Simulation summary

According to PBEsol, Mn4BeB4 (Immm) has a mean linear thermal expansion coefficient at 300 K (full QHA, PBEsol) of 6.0 ppm/K and a proportion of the positive thermal expansion contribution cancelled by negative-Grüneisen phonons at 300 K in PBEsol of 0.0 %. At the PBEsol level, rock-salt LaSb (Fm-3m) shows a mean linear thermal expansion coefficient at 300 K (full QHA, PBEsol) of 10.3 ppm/K and a PBEsol percentage of the other modes' thermal expansion cancelled at 300 K by phonons that stiffen on expansion of 3 %. At the PBEsol level, Ga3Si5P2 (Pmm2, #25) shows a mean linear thermal expansion coefficient at 300 K (full QHA, PBEsol) of 3.5 ppm/K and a PBEsol percentage of the other modes' thermal expansion cancelled at 300 K by phonons that stiffen on expansion of 37 %. At the PBEsol level, intermetallic SrPt2Cd4 (P42/mnm, #136) shows a mean linear thermal expansion coefficient at 300 K (full QHA, PBEsol) of 14.9 ppm/K, a PBEsol percentage of the other modes' thermal expansion cancelled at 300 K by phonons that stiffen on expansion of 4 % and a mismatch between the PBEsol mean linear thermal expansion coefficient at 300 K and 21 × 10⁻⁶ K⁻¹ of 7.5 ppm/K. At the PBEsol level, L12 TiPt3 shows a mean linear thermal expansion coefficient at 300 K (full QHA, PBEsol) of 9.2 ppm/K, a PBEsol percentage of the other modes' thermal expansion cancelled at 300 K by phonons that stiffen on expansion of 0.0 % and a mismatch in average coefficient of linear thermal expansion (CLTE) between 300 and 1000 K against a reference of 8 × 10⁻⁶/K (PBEsol) of 1.0 ppm/K. At the PBEsol level, intermetallic LiYbGa4 (P-6m2, #187) shows a mean linear thermal expansion coefficient at 300 K (full QHA, PBEsol) of 18.5 ppm/K and a PBEsol percentage of the other modes' thermal expansion cancelled at 300 K by phonons that stiffen on expansion of 0.0 %. According to PBEsol, Cu2HgIn3 (Pmma) has a mean linear thermal expansion coefficient at 300 K (full QHA, PBEsol) of 22.7 ppm/K and a PBEsol percentage of the other modes' thermal expansion cancelled at 300 K by phonons that stiffen on expansion of 0.0 %. At the PBEsol level, intermetallic Li3RhHg4 (Im-3m, #229) shows a mean linear thermal expansion coefficient at 300 K (full QHA, PBEsol) of 26.0 ppm/K, a PBEsol percentage of the other modes' thermal expansion cancelled at 300 K by phonons that stiffen on expansion of 0.0 % and a squared average CLTE at 300 K multiplied by the bulk modulus at 0 K (DFT-PBEsol) of 35.8 J/(m³ K²). At the PBEsol level, Zr3Nb6Ge2C7 (R-3m) shows a mean linear thermal expansion coefficient at 300 K (full QHA, PBEsol) of 6.4 ppm/K and a PBEsol percentage of the other modes' thermal expansion cancelled at 300 K by phonons that stiffen on expansion of 0.0 %. At the PBEsol level, Zr3Nb2Si3B (P63/mcm, #193) shows a mean linear thermal expansion coefficient at 300 K (full QHA, PBEsol) of 6.3 ppm/K and a PBEsol percentage of the other modes' thermal expansion cancelled at 300 K by phonons that stiffen on expansion of 0.0 %. According to PBEsol, the rhenium arsenide Re3As7 (Im-3m, #229) has a mean linear thermal expansion coefficient at 300 K (full QHA, PBEsol) of 6.7 ppm/K, a PBEsol percentage of the other modes' thermal expansion cancelled at 300 K by phonons that stiffen on expansion of 0.0 % and a mismatch in average coefficient of linear thermal expansion (CLTE) between 300 and 1000 K against a reference of 8 × 10⁻⁶/K (PBEsol) of 1.1 ppm/K. At the PBEsol, fully quasi-harmonic level, intermetallic TmCd3 (Cmcm, #63) shows a mean linear thermal expansion coefficient at 300 K (full QHA, PBEsol) of 19.6 ppm/K. According to PBEsol, filled skutterudite SrRu4Sb12 has a mean linear thermal expansion coefficient at 300 K (full QHA, PBEsol) of 9.3 ppm/K and a PBEsol percentage of the other modes' thermal expansion cancelled at 300 K by phonons that stiffen on expansion of 2 %. According to PBEsol, fully quasi-harmonic, the neodymium rhenium silicide NdRe4Si2 (Cmmm, #65) has a mean linear thermal expansion coefficient at 300 K (full QHA, PBEsol) of 5.9 ppm/K. At the PBEsol level, LuNi2In (Fm-3m) shows a mean linear thermal expansion coefficient at 300 K (full QHA, PBEsol) of 15.5 ppm/K and a PBEsol percentage of the other modes' thermal expansion cancelled at 300 K by phonons that stiffen on expansion of 0.0 %. At the PBEsol, fully quasi-harmonic level, Nb4SnB2S (P-6m2) shows a mean linear thermal expansion coefficient at 300 K (full QHA, PBEsol) of 6.7 ppm/K. According to PBEsol, fully quasi-harmonic, zirconium monoarsenide (Fm-3m, #225) has a mean linear thermal expansion coefficient at 300 K (full QHA, PBEsol) of 10.9 ppm/K. At the PBEsol level, Sc2HfSnB (P4/mmm) shows a mean linear thermal expansion coefficient at 300 K (full QHA, PBEsol) of 8.5 ppm/K and a PBEsol percentage of the other modes' thermal expansion cancelled at 300 K by phonons that stiffen on expansion of 0.0 %. At the PBEsol level, intermetallic YCdTlPb (Pmmm, #47) shows a mean linear thermal expansion coefficient at 300 K (full QHA, PBEsol) of 22.1 ppm/K. Measurements on HfSiO4 (I41/amd) find a linear thermal expansion coefficient of 3.6 10⁻⁶/K (298 to 1573 K, XRD). According to PBEsol, fully quasi-harmonic, hafnon (hafnium orthosilicate) has a mean linear thermal expansion coefficient at 300 K (full QHA, PBEsol) of 3.0 ppm/K. As measured, ZrH2 (I4/mmm) has a linear thermal expansion coefficient of 9.3 10⁻⁶/K (polycrystal, 297 to 573 K, X-ray diffraction). At the PBEsol, fully quasi-harmonic level, epsilon-zirconium dihydride shows a mean linear thermal expansion coefficient at 300 K (full QHA, PBEsol) of 6.3 ppm/K. At the PBEsol level, intermetallic MgNiGa (Imma, #74) shows a mean linear thermal expansion coefficient at 300 K (full QHA, PBEsol) of 16.6 ppm/K, a PBEsol percentage of the other modes' thermal expansion cancelled at 300 K by phonons that stiffen on expansion of 0.0 % and a squared average CLTE at 300 K multiplied by the bulk modulus at 0 K (DFT-PBEsol) of 24.7 J/(m³ K²). At the PBEsol, fully quasi-harmonic level, the zirconium platinum silicide ZrPtSi (F-43m, #216) shows a mean linear thermal expansion coefficient at 300 K (full QHA, PBEsol) of 6.6 ppm/K. At the PBEsol level, MoP (P-6m2) shows a mean linear thermal expansion coefficient at 300 K (full QHA, PBEsol) of 5.5 ppm/K and a PBEsol percentage of the other modes' thermal expansion cancelled at 300 K by phonons that stiffen on expansion of 0.0 %.